Simulation summary

Calculations on a neutral vacant copper site (Va(Cu)) in InMg2CuTe4 in I-42m with r²SCAN yield a change of the net moment by a vacancy of 0.00 μB.
Calculations on MoSe2 in P31m with r2SCAN+rVV10 yield a formation energy of -0.60 eV/atom. Measurements on MoSe2 (P63/mmc) find a formation enthalpy of -234.2 kJ/mol (powder, 298.15 K, fluorine-combustion calorimetry).
Calculations on SiNF in R3m with HSE06 yield a computed least direct gap of 6.60 eV.
With r2SCAN+U, we obtain for Fe2Ba2GeO7 in P212121 a volume of 16.4 Å³/atom.